DFT results

Crystal; Space group; System; Method; Remark; Result; experiment
K2ThF6; P-62m; -; LDA; -; volume 15 Å³ per atom; -
nickelous iodide; -; nanosheet; PBEsol+U; not the ground state; largest spin moment on one atom 1.482 μB; -
vanadium(IV) oxide(R); -; -; RPBE; -; volume 10 Å³ per atom; volume 9.77 Å³/atom (diffraction)
AgWO3; Pm-3m; -; LAK; doubtful; density of states within about 0.2 eV of the Fermi level 0.221 states/eV per atom; -
MoZrS4; -; nanosheet, on the lattice of HfZrS4; revPBE; -; work function 5.6 eV; -
Co5CuSn6; P-3m1; -; LDA; -; calculated band gap 0.0 eV; -
ordered PbHf0.5Ti0.5O3; P4mm; -; SCAN; doubtful: it includes the strain energy of another functional's geometry; formation energy -2.7 eV per atom; -
LiAg2Ge; Fm-3m; on the lattice of LiAg2In; r2SCAN; -; "density of states within about 0.2 eV of the Fermi level 0.257 states/eV per atom; mean Fermi velocity 9.859 10⁵ m/s"; -